Calculated properties

Compound, Symmetry, Case, Functional, Remark, Volume [Å^3/atom], experimental value
monoclinic IrNi3Ge2Si2, No. 6, -, GGA-PBEsol, -, 13.1, -
C54-TiSi2, -, -, MACE-MPA-0 (machine-learned potential), -, 14.0, volume 14.14 Å³/atom (diffraction)
trigonal ordered Ga0.5In0.5P, No. 156, -, revPBE, -, 24.2, -
monoclinic Li5ZrP3, No. 15, -, PET-OMat-S (machine-learned potential), -, 17.8, -
Tl9Sb2AsS9, P3m1, +3% biaxial strain in the (11-20) plane, PET-OMAD-S (machine-learned potential), -, 27.3, -
Ca2CoSn2O7, P-421m, -, PBE+U, -, 16.3, -
trigonal NiCu7In4, No. 164, at 8 gigapascals, PET-OMat-S (machine-learned potential), -, 14.0, -
cubic Zn3Bi2, No. 224, -, SevenNet-0 (machine-learned potential), -, 29.2, -
trigonal Sn5C, No. 156, -, MACE-MPA-0 (machine-learned potential), -, 28.8, -
cubic ordered SrZr0.5Ti0.5O3, No. 225, -, GGA-PBE, -, 13.3, -
hexagonal Zr3Si3N8, No. 174, -, GGA-PBEsol, -, 13.5, -
orthorhombic ordered Sn0.5Si1.5GeC, No. 25, +0.75% [010] uniaxial strain, GGA-PBE, -, 17.2, -
CsCl-type MnPd, -, -, r²SCAN, -, 15.0, volume 15.63 Å³/atom (diffraction)
tetragonal CuInO2, No. 99, at 8 gigapascals, PET-OMat-S (machine-learned potential), -, 11.6, CuInO2 (R-3m) at ambient pressure: volume 13.60 Å³/atom (diffraction)
trigonal Y2AuAlTe5, No. 156, biaxially strained by +1.6% in the (10-10) plane, rev-vdW-DF2, -, 30.3, -
rhombohedral AuCu3OS, No. 160, -, PBE+U+D3, doubtful: it relaxed to a cell whose proportions differ from the given one's by over 8%, 17.3, -